formula  space group  system  functional  cell volume per atom [Å³/atom]  experiment
RuNiAl2  Cmmm  -  DFT-r2SCAN  12.5  -
Ti₂CSi  P6₃/mmc, #194  +1% biaxial strain parallel to (0001)  SCAN  13.0  -
Cr₂S₃Se  P3m1, #156  -  r2SCAN+D3(BJ)  16.9  -
Ti₂CS  R3m, #160  -  OFR2  12.3  Ti2CS (P63/mmc): volume = 12.49 Å³/atom (diffraction)
In₃AlO₄  Amm2, #38  -  SevenNet-l3i5 (machine-learned potential)  17.8  -
ZnW  P2₁/m, #11  -  DFT-PBEsol  14.6  -
AuSrSi  Pmma, #51  -  DFT-PBEsol  23.9  -
CuScOTe  P4/nmm, #129  -  DFT-PBEsol  16.4  -